Computed values

r2SCAN meta-GGA run on Heusler Ni₂SnTi finished: a = 6.067 Å, crystallographic density Dx = 8.447 g/cm^3, mean NN distance = 2.627 Å, separation of the closest pair of atoms = 2.627 Å [experiment: a = 6.095 Å (full-Heusler cubic, powder), density = 8.35 g/cm³ (AlCu2Mn type, powder, X-ray density)]
HSE06 hybrid DFT run on cubic spinel zinc gallate, point defect Se_Ga, 1 of 8 replaced finished: a = 8.421 Å, mean dopant-site bond length (CN = 6) = 2.177 Å, atomic volume change ΔΩ/Ω0 = 3.023 %
GGA-PBEsol run on FeMn (P3̄m1, #164) finished: a = 2.441 Å, lattice parameter c = 7.792 Å, crystallographic density Dx = 9.150 g/cm^3, mean NN distance = 2.386 Å, separation of the closest pair of atoms = 2.386 Å
r2SCAN meta-GGA run on A15 Mo3Sn (Pm-3n), La substituting for Mo, 8.33% La finished: a = 5.189 Å, mean dopant-site bond length (CN = 14) = 3.082 Å, atomic volume change ΔΩ/Ω0 = 5.763 %
r2SCAN meta-GGA run on AlMg₂Pt₄Si₃ (P4̄m2, #115) finished: a = 3.912 Å, lattice parameter c = 10.71 Å
r2SCAN meta-GGA run on dihafnium silicide (I4/mcm, #140), point defect Au_Si, 1 of 8 replaced finished: a = 6.587 Å, lattice parameter c = 5.205 Å, mean dopant-site bond length (CN = 10) = 2.807 Å, atomic volume change ΔΩ/Ω0 = 1.583 %
r2SCAN meta-GGA run on AsGa₆P₅ (P31m, #157), point defect S_P (site 2 of 2), 1 of 15 replaced finished: a = 6.735 Å, lattice parameter c = 6.332 Å, mean dopant-site bond length (CN = 4) = 2.441 Å, atomic volume change ΔΩ/Ω0 = 0.405 %
r2SCAN meta-GGA run on WC-type hafnium monosulfide finished: a = 3.393 Å, lattice parameter c = 3.435 Å, crystallographic density Dx = 10.21 g/cm^3, mean NN distance = 2.605 Å, separation of the closest pair of atoms = 2.605 Å [experiment: a = 3.375, c = 3.435 Å (hexagonal)]
r2SCAN meta-GGA run on Mg₂Rh₂Zn (P4/mbm, #127) finished: a = 6.488 Å, lattice parameter c = 3.809 Å
r2SCAN meta-GGA run on Nb (Im-3m), Ba substituting for Nb, 6.25% Ba finished: a = 3.344 Å, mean dopant-site bond length (CN = 8) = 2.983 Å, atomic volume change ΔΩ/Ω0 = 3.856 %
r2SCAN meta-GGA run on scandium aluminate perovskite (Pnma, #62), point defect Ca_Sc, 1 of 8 replaced finished: a = 5.248 Å, unit-cell edge length b = 7.209 Å, lattice parameter c = 4.970 Å, mean dopant-site bond length (CN = 8) = 2.384 Å, atomic volume change ΔΩ/Ω0 = 1.284 %
r2SCAN meta-GGA run on Ru2CoAl3 (Fmmm), Pt substituting for Al (next to 2 Co and 6 Ru), 1 in 12 finished: a = 5.879 Å, unit-cell edge length b = 5.882 Å, lattice parameter c = 17.76 Å, mean dopant-site bond length (CN = 8) = 2.595 Å, atomic volume change ΔΩ/Ω0 = 1.060 %
r2SCAN meta-GGA run on Ga₄PtY (Cmcm, #63) finished: a = 4.237 Å, unit-cell edge length b = 15.34 Å, lattice parameter c = 6.698 Å, crystallographic density Dx = 8.590 g/cm^3, mean NN distance = 2.597 Å, separation of the closest pair of atoms = 2.458 Å
r2SCAN meta-GGA run on CuNiO₂ (C2/m, #12) finished: a = 5.046 Å, unit-cell edge length b = 2.913 Å, lattice parameter c = 5.873 Å, crystallographic density Dx = 6.194 g/cm^3, mean NN distance = 1.849 Å, Cu–neighbour distance averaged over the 2 closest atoms = 1.813 Å
r2SCAN meta-GGA run on rutile titanium dioxide (P4₂/mnm, #136), point defect Br_O, 1 of 32 replaced finished: a = 4.682 Å, lattice parameter c = 2.972 Å, mean dopant-site bond length (CN = 3) = 2.439 Å, atomic volume change ΔΩ/Ω0 = 4.279 %
r2SCAN meta-GGA run on B₄CoFe₆Mn (Cmm2, #35) finished: a = 4.212 Å, unit-cell edge length b = 7.219 Å, lattice parameter c = 7.243 Å
r2SCAN meta-GGA run on Cu₃MnTi₈ (P4/mmm, #123), point defect Pt_Cu (site 1 of 2), 1 of 12 replaced finished: a = 2.955 Å, lattice parameter c = 20.71 Å, mean dopant-site bond length (CN = 12) = 2.799 Å, atomic volume change ΔΩ/Ω0 = 0.349 %
r2SCAN meta-GGA run on Pb₂SeSn₂Te₃ (R3m, #160) finished: a = 8.984 Å, lattice parameter c = 44.59 Å
GGA-PBEsol run on Hf2CrSi2 (P4/mbm) finished: a = 6.416 Å, lattice parameter c = 3.802 Å, crystallographic density Dx = 9.869 g/cm^3, mean NN distance = 2.497 Å, separation of the closest pair of atoms = 2.397 Å
HSE06 hybrid DFT run on CdCu₂S₄Si (Pmn2₁, #31), point defect Zr_Cd, 1 of 4 replaced finished: a = 7.695 Å, unit-cell edge length b = 6.515 Å, lattice parameter c = 6.217 Å, mean dopant-site bond length (CN = 4) = 2.525 Å, atomic volume change ΔΩ/Ω0 = -0.057 %
r2SCAN meta-GGA run on D022 niobium trialuminide (I4/mmm, #139), point defect W_Al (site 2 of 2), 1 of 27 replaced finished: a = 3.850 Å, lattice parameter c = 8.564 Å, mean dopant-site bond length (CN = 12) = 2.801 Å, atomic volume change ΔΩ/Ω0 = 0.654 %
r2SCAN meta-GGA run on Al₂RhZr₆ (P6̄2m, #189) finished: a = 8.011 Å, lattice parameter c = 3.351 Å
r2SCAN meta-GGA run on GaLiSe₄Zn₂ (I4̄2m, #121) finished: a = 5.736 Å, lattice parameter c = 11.14 Å
r2SCAN meta-GGA run on Mo3CoNi2Si3 (Imm2) finished: a = 3.707 Å, unit-cell edge length b = 4.054 Å, lattice parameter c = 17.08 Å, crystallographic density Dx = 7.096 g/cm^3, mean NN distance = 2.372 Å, separation of the closest pair of atoms = 2.346 Å